Calculated properties

## hexagonal manganese bismuth (MnBi) [P6_3/mmc], +2.4% biaxial strain in the (0001) plane, other dimensions held
DFT (LDA) results
density of states N(E) averaged over approximately E_F ± 0.2 eV: 0.558 states/eV per atom
mean Fermi velocity ⟨v_F⟩: 4.969 10⁵ m/s
DOS spin polarization near E_F: 1.11 %
max. atomic spin moment m_s: 3.362 μ_B
experiment: unstrained MnBi (P63/mmc): ordered moment = 3.9 μB (single crystal, for Mn, 5 K, single-crystal neutron diffraction)

## trigonal NiPdCo [P3m1], -2% biaxial strain in the (11-20) plane
DFT-PBE results
density of states N(E) averaged over approximately E_F ± 0.2 eV: 1.248 states/eV per atom
mean Fermi velocity ⟨v_F⟩: 2.910 10⁵ m/s
DOS spin polarization near E_F: -73.52 %
max. atomic spin moment m_s: 1.847 μ_B
energy relative to the unstrained structure: 11.11 meV atom⁻¹
half-trace of the in-plane stress tensor (compression negative): -6.987 GPa

## tetragonal CdHg2 [I4/mmm]
rVV10 results
density of states N(E) averaged over approximately E_F ± 0.2 eV: 0.296 states/eV per atom
mean Fermi velocity ⟨v_F⟩: 11.00 10⁵ m/s

## tetragonal Mo3Hf2N5 [I4/mmm]
DFT (LDA) results
density of states N(E) averaged over approximately E_F ± 0.2 eV: 0.464 states/eV per atom

## tetragonal Zn2NiPd [P4/mmm], -0.8% uniaxial strain along [110]
DFT-PBE results
density of states N(E) averaged over approximately E_F ± 0.2 eV: 0.465 states/eV per atom
mean Fermi velocity ⟨v_F⟩: 5.436 10⁵ m/s
energy relative to the unstrained structure: 0.402 meV atom⁻¹
uniaxial stress (+ tensile, − compressive): -0.597 GPa

## orthorhombic VTiN2 [Pmm2], +2% biaxial strain in the (010) plane
LDA (VWN) results
density of states N(E) averaged over approximately E_F ± 0.2 eV: 0.819 states/eV per atom
mean Fermi velocity ⟨v_F⟩: 2.034 10⁵ m/s

## rhombohedral iron carbonate (FeCO3) [R-3c], on the lattice of CoCO3
DFT-PBEsol results
density of states N(E) averaged over approximately E_F ± 0.2 eV: 0.882 states/eV per atom
DOS spin polarization near E_F: -100 %
max. atomic spin moment m_s: 3.359 μ_B
experiment: unstrained FeCO3 (calcite type, R-3c): ordered moment = 5 μB (for Fe, neutron diffraction)

## AuInS2 [C2/m]
DFT-PBEsol results
density of states N(E) averaged over approximately E_F ± 0.2 eV: 0.298 states/eV per atom
mean Fermi velocity ⟨v_F⟩: 5.295 10⁵ m/s

## AuAl [P21/m]
DFT-PBE results
density of states N(E) averaged over approximately E_F ± 0.2 eV: 0.273 states/eV per atom

## tetragonal ordered Cd0.5Hg0.5Te [P4/mmm]
LAK results
density of states N(E) averaged over approximately E_F ± 0.2 eV: 0.470 states/eV per atom
mean Fermi velocity ⟨v_F⟩: 5.744 10⁵ m/s

## VPtSSe3 [Pm]
PBE+D3(BJ) results
remark: doubtful
density of states N(E) averaged over approximately E_F ± 0.2 eV: 0.309 states/eV per atom
DOS spin polarization near E_F: 55.27 %

## titanium nitride (TiN), +2% biaxial strain in the (001) plane, other dimensions held
DFT-PBEsol results
density of states N(E) averaged over approximately E_F ± 0.2 eV: 0.427 states/eV per atom
mean Fermi velocity ⟨v_F⟩: 6.991 10⁵ m/s
energy relative to the unstrained structure: 16.20 meV atom⁻¹
half-trace of the in-plane stress tensor (compression negative): 13.37 GPa

## MnFeGe2 [P21], +1.6% uniaxial strain along [100], other dimensions held
DFT (LDA) results
density of states N(E) averaged over approximately E_F ± 0.2 eV: 0.850 states/eV per atom
DOS spin polarization near E_F: -52.59 %
max. atomic spin moment m_s: 1.891 μ_B

## cubic lanthanum titanium trioxide, on the lattice of InTiO3
revPBE results
density of states N(E) averaged over approximately E_F ± 0.2 eV: 0.423 states/eV per atom

## trigonal platinum diselenide (PtSe2) [P-3m1], on the lattice of PtS2
rSCAN results
density of states N(E) averaged over approximately E_F ± 0.2 eV: 0.245 states/eV per atom

## rhombohedral GeGa2Te4 [R-3m], +0.8% biaxial strain in the (0001) plane
r2SCAN+rVV10 results
density of states N(E) averaged over approximately E_F ± 0.2 eV: 0.350 states/eV per atom

## tetragonal Pd3Pt3Fe2 [P-4m2]
DFT-PBEsol results
density of states N(E) averaged over approximately E_F ± 0.2 eV: 1.032 states/eV per atom
DOS spin polarization near E_F: -36.30 %
max. atomic spin moment m_s: 3.224 μ_B

## orthorhombic SbB3N4 [Pmm2], on the lattice of AlB3N4
vdW-DF results
density of states N(E) averaged over approximately E_F ± 0.2 eV: 0.359 states/eV per atom

## Sn2NbTiO6 [I4mm]
RPBE results
density of states N(E) averaged over approximately E_F ± 0.2 eV: 0.233 states/eV per atom

## tetragonal NbRuPb2O6 [P4/mmm], at 1.5 GPa
SCAN results
density of states N(E) averaged over approximately E_F ± 0.2 eV: 0.166 states/eV per atom
DOS spin polarization near E_F: -93.31 %
max. atomic spin moment m_s: 0.773 μ_B

## cubic TiGe2TaO6 [Fm-3m], at 8 GPa
DFT-PBE results
density of states N(E) averaged over approximately E_F ± 0.2 eV: 0.418 states/eV per atom

## Mn [Im-3m]
MS2 results
density of states N(E) averaged over approximately E_F ± 0.2 eV: 1.517 states/eV per atom
mean Fermi velocity ⟨v_F⟩: 4.302 10⁵ m/s
max. atomic spin moment m_s: 0.000 μ_B
experiment: Mn (γ): ordered moment = 2.4 μB (for Mn, antiferromagnetic)

## monoclinic ordered Hf0.5Zr0.5N [C2/m]
DFT-PBEsol results
density of states N(E) averaged over approximately E_F ± 0.2 eV: 0.251 states/eV per atom

## tetragonal Sn3Mg5Cs2 [I4/mmm]
DFT-PBEsol results
remark: doubtful
density of states N(E) averaged over approximately E_F ± 0.2 eV: 0.230 states/eV per atom